Sr5MnO6 [Pca21]; r2SCAN; magnetic moment 0.00 Bohr magnetons per atom
Co2Sb2Se5 [No. 10]; r2SCAN+rVV10 (remark: the magnetic order is undecided); magnetic moment 0.11 Bohr magnetons per atom
CoDyGe [No. 62]; r2SCAN+DMFT at 600 K with a fixed double counting, paramagnetic (remark: 4f levels left out; 4f moments left out); energy gap from paramagnetic DMFT 0.0 eV; m*/m_DFT from DMFT 1.40; Sommerfeld parameter γ per f.u. in dynamical mean-field theory (DMFT) 6.5 mJ/(mol K²); largest instantaneous local magnetic moment along one axis from DMFT 1.45 μ_B; largest PM-state long-lived site magnetic moment along one axis calculated with DMFT 0.20 μ_B
Cr3ZnB [I4/mmm]; r2SCAN; magnetic moment 0.00 Bohr magnetons per atom
AsHgNa [No. 62], element: As, hole: whole; r2SCAN, with a whole hole; first inflection point of the As K-edge with a full core hole 11884.4 eV; position of the first As K-edge XANES peak (full core hole) 11888.9 eV; As K-edge XANES first-peak cross section (full core hole) 0.0249 Mb; energy of the strongest As K-edge peak (full core hole) 11888.9 eV
CdCuSbSe3 [No. 198]; r2SCAN+rVV10; crystal density 5.31 g/cc; crystal binding energy relative to isolated atoms 3.00 eV per atom
MoO3Y [No. 62]; r2SCAN+DMFT on the frontier bands at 600 K, paramagnetic; Eg (paramagnetic, frontier-band DMFT) 2.3 eV; long-lived local moment from DMFT on the frontier bands 2.9 μ_B
AsPdSc [No. 216]; r2SCAN; relative energy of the ZrBeSi-type structure 82 meV/atom
Al2FeNi [No. 123]; r2SCAN; E_form -0.47 eV per atom; vs measured: AlFe0.5Ni0.5 (alloy, Pm-3m): formation enthalpy -89 kJ/mol (high-temperature direct synthesis calorimetry)
Fe6Mn2Ta [No. 148]; r2SCAN; largest atomic magnetic moment 3.41 μ_B; spontaneous magnetization 2.10 T; abs(P(EF)) 30 %; energy of the lowest non-ferromagnetic order relative to the ferromagnetic state 85 meV per magnetic atom
MgO2V (100) [No. 141]; r2SCAN; surface energy σ 1.23 J/m2
ScAlP [Immm]; r2SCAN+rVV10; E_form -1.09 eV per atom
CdGaBiSe [P-6m2]; r2SCAN+D4; E_form -0.10 eV per atom
LiZnAsSe4 [I-4], (301) surface; r2SCAN; surface energy σ 0.29 J/m2
Cu2MoO3 [P21]; r2SCAN; magnetic moment 0.00 Bohr magnetons per atom
CuNiSi2 [No. 115]; r2SCAN; E_form -0.20 eV per atom
Ga9W [No. 123]; r2SCAN; atomic volume 20.0 A^3/atom
FePZr [No. 189], double counting: fixed, bands: pbesol, kelvin: 600; PBEsol+DMFT at 600 K with a fixed double counting, paramagnetic; energy gap from paramagnetic DMFT 0.0 eV; m*/m_DFT from DMFT 3.02; Sommerfeld parameter γ per f.u. in dynamical mean-field theory (DMFT) 41.3 mJ/(mol K²); largest PM-state long-lived site magnetic moment along one axis calculated with DMFT 1.16 μ_B; largest instantaneous local magnetic moment along one axis from DMFT 1.99 μ_B
VPdAu [C2]; r2SCAN; computed bandgap energy 0.00 eV
CS2V2 [No. 164]; r2SCAN; crystal density 4.19 g/cc; decomposition energy ΔEd (compound minus competing phases) 196 meV/atom; crystal binding energy relative to isolated atoms 5.43 eV per atom; D(EF) 0.31 per eV per atom
AlO4P [No. 17]; r2SCAN; crystal density 2.35 g/cc; decomposition energy ΔEd (compound minus competing phases) 247 meV/atom; crystal binding energy relative to isolated atoms 5.67 eV per atom; vs measured: AlO4P (phase not stated): density 2.6 g/cm³ (298 K)
AlSe3Ti [No. 194]; r2SCAN+rVV10; crystal density 4.61 g/cc; decomposition energy ΔEd (compound minus competing phases) 90 meV/atom; crystal binding energy relative to isolated atoms 4.45 eV per atom; D(EF) 0.23 per eV per atom
Be2(BO3)F [R32]; r2SCAN; shear modulus G 56 GPa; Young's modulus E 147 GPa
HNZr [No. 216]; r2SCAN; B0 203 GPa
V5Mn4C2 [I4/mmm], double counting: fixed, bands: pbesol, kelvin: 600; PBEsol+DMFT at 600 K with a fixed double counting; proportion of states on the magnetic ions at the poorer edge of the DMFT band gap, defined as 0 if the gap is absent or set by a broad band 0.00 %
Ti2B2O7 [C2/m]; r2SCAN; magnetic moment 0.00 Bohr magnetons per atom
Al2Fe2GeMgO12V2 [No. 146]; r2SCAN+U; atomic volume 9.7 A^3/atom
CoNbO6Sn [No. 150]; r2SCAN+U+rVV10; atomic volume 10.6 A^3/atom
C3CuTa4 [No. 194]; r2SCAN; crystal density 13.73 g/cc; decomposition energy ΔEd (compound minus competing phases) 122 meV/atom; crystal binding energy relative to isolated atoms 7.82 eV per atom; D(EF) 0.48 per eV per atom
AgO6PSc2 [No. 14]; r2SCAN+rVV10; computed Eg^dir 3.10 eV
CuV [No. 129]; r2SCAN; E_form 0.03 eV per atom
NbTcO4 [I41md]; r2SCAN; magnetic moment 0.00 Bohr magnetons per atom